{"formula": "CoNi2Si6", "sg": "I4/mmm", "case": "(100) surface, 3.8 Å film", "xc": "GGA-PBE", "calculated band-gap energy [eV]": 0.00}
{"formula": "scheelite GeO4Zr(001) surface", "case": "7.9 Å film", "xc": "HSE06@PBE", "calculated band-gap energy [eV]": 5.77}
{"formula": "TaMoAs2I2", "sg": "Cm", "xc": "rev-vdW-DF2", "calculated band-gap energy [eV]": 0.00}
{"formula": "O4TiZr", "sg": "I-4m2", "lab value": "O4TiZr (alloy, Pbcn): band gap 3.65 eV (diffuse reflectance at room temperature)", "xc": "HSE", "calculated band-gap energy [eV]": 3.76}
{"formula": "α-SeSn", "sg": "Pnma", "lab value": "band gap 0.88 eV (B29)", "xc": "rev-vdW-DF2", "calculated band-gap energy [eV]": 0.55}
{"formula": "C3NbTa2(001) surface", "sg": "Immm", "case": "19.0 Å film", "xc": "LDA", "calculated band-gap energy [eV]": 0.00}
{"formula": "Na4MoWO8", "sg": "F-43m", "xc": "HSE06@PBE", "calculated band-gap energy [eV]": 6.42}
{"formula": "monoclinic InSe", "sg": "C2/m", "case": "2D slab, 4 layers", "lab value": "InSe (gamma, layered, R3m): optical gap 1.9 eV (few layers, 2 layers, photoluminescence)", "xc": "HSE", "calculated band-gap energy [eV]": 1.98}
{"formula": "Co2NiSi6(11-20) surface", "sg": "P-3m1", "case": "7.5 Å film", "xc": "GGA-PBE", "calculated band-gap energy [eV]": 0.00}
{"formula": "CdCl2-type CoCl2", "sg": "R-3m", "case": "sheet, 1 layer", "lab value": "CoCl2 (R-3m): band gap 3.9 eV (film, 1 layer, scanning tunnelling spectroscopy at low temperature)", "xc": "HSE", "remark": "doubtful: the differences between the cells may be largely numerical noise or rounding", "calculated band-gap energy [eV]": 3.99}
{"formula": "AsGaInSb(11-20) surface", "sg": "R3m", "case": "6.6 Å film", "xc": "PBE+D3(BJ)", "calculated band-gap energy [eV]": 0.23}
{"formula": "O2Ti", "sg": "Pnma", "lab value": "O2Ti (anatase, I41/amd): band gap 3.2 eV (bulk)", "xc": "HSE", "calculated band-gap energy [eV]": 4.83}
{"formula": "rocksalt HLi(001) surface", "case": "16.1 Å film", "xc": "r²SCAN", "calculated band-gap energy [eV]": 2.90}
{"formula": "Al2AsGaSb2(11-20) surface", "sg": "P3m1", "case": "8.6 Å film", "xc": "GGA-PBE", "calculated band-gap energy [eV]": 0.84}
{"formula": "Pb5SSe4", "sg": "I4/mmm", "xc": "PW91", "calculated band-gap energy [eV]": 0.34}
{"formula": "anti-Ruddlesden-Popper Ca4OP2(100) surface", "case": "11.3 Å film", "xc": "GGA-PBEsol", "calculated band-gap energy [eV]": 0.20}
{"formula": "Hg2La(11-20) surface", "sg": "P6/mmm", "case": "12.5 Å film", "xc": "GGA-PBEsol", "calculated band-gap energy [eV]": 0.00}
{"formula": "C3Nb2Ta", "sg": "I4/mmm", "xc": "SCAN", "calculated band-gap energy [eV]": 0.00}
{"formula": "Ba2HfO6Zr", "sg": "P4/mmm", "xc": "HSE", "calculated band-gap energy [eV]": 4.83}
{"formula": "C14 HfAl2", "sg": "P63/mmc", "xc": "GGA-PBEsol", "calculated band-gap energy [eV]": 0.00}
{"formula": "F2N2SiZr", "sg": "Fdd2", "xc": "HSE06@PBE", "calculated band-gap energy [eV]": 4.53}
{"formula": "La2YLuO6", "sg": "P3m1", "case": "(11-20) surface, 5.6 Å film", "xc": "GGA-PBEsol", "calculated band-gap energy [eV]": 2.46}
{"formula": "Pt2S7SeSn2", "sg": "Cm", "case": "2D slab, 1 layer", "xc": "HSE06@PBE", "calculated band-gap energy [eV]": 2.41}
{"formula": "Ga3InN4", "sg": "Cm", "lab value": "In0.25Ga0.75N (alloy, wurtzite, P63mc): band gap 2.71 eV (film, spectroscopic ellipsometry)", "xc": "r²SCAN", "calculated band-gap energy [eV]": 1.21}